DFT results

HSE06 hybrid DFT gives sulfur on the chlorine site in BaVO$_3$Cl [Pnma] (1 of 8 replaced) a calculated largest energy gap near the Fermi level of 2.073 eV, a calculated E$_{gap}$ (HOMO-LUMO) of 2.073 eV and a M$_{tot}$ per cell of 1 Bohr magnetons. r2SCAN meta-GGA gives tellurium on the antimony site in MgTiNi$_2$Sb$_2$ [I-42d] (with 25% tellurium) a calculated largest energy gap near the Fermi level of 0.438 eV and a calculated E$_{gap}$ (HOMO-LUMO) of 0.000 eV. Measurements on undoped MgTiNi2Sb2 (alloy, F-43m) find a band gap of 0.22 eV (thermal activation of electrical conductivity). HSE06 hybrid DFT predicts that lanthanum on the barium site in BaSF [C2/m] (1 of 8 replaced) has a calculated largest energy gap near the Fermi level of 1.821 eV, a calculated E$_{gap}$ (HOMO-LUMO) of 1.821 eV, a M$_{tot}$ per cell of 1 Bohr magnetons and a maximum spin magnetic moment on a single atom of 0.423 Bohr magnetons. Experiment gives undoped BaSF (C2/m) a band gap of 2.7 eV (optical reflectance). r2SCAN meta-GGA gives LiNb$_3$O$_8$ [Cmcm] a calculated largest energy gap near the Fermi level of 3.136 eV and a calculated E$_{gap}$ (HOMO-LUMO) of 3.136 eV. Experimentally, LiNb3O8 (P21/c) has a band gap of 3.76 eV (powder, diffuse reflectance).